Calculated properties

orthorhombic Ni2Pt3CoFe2 (Pmm2), +4.5% shear deformation between [001] and [010] | MACE-MPA-0 (machine-learned potential) | strain energy 10.10 meV per atom | shearing stress (τ) 5.427 GPa
phoenicochroite (Pb2CrO5), +1.6% uniaxial deformation along [100] | r2SCAN meta-GGA | a 14.22 angstrom | lattice constant b 5.675 angstrom | unit-cell parameter c 7.165 angstrom | calculated density 6.936 g/cm^3 | mean nearest-neighbour distance 1.890 angstrom | minimum first-shell distance around Cr 1.639 angstrom; vs measured: Pb2CrO5 (C2/m): a = 14.018, b = 5.683, c = 7.143 Å (powder X-ray and electron diffraction, on the paper's own axes); unstrained Pb2CrO5 (phoenicochroite, C2/m): density = 7.073 g/cm³ (from unit cell, X-ray)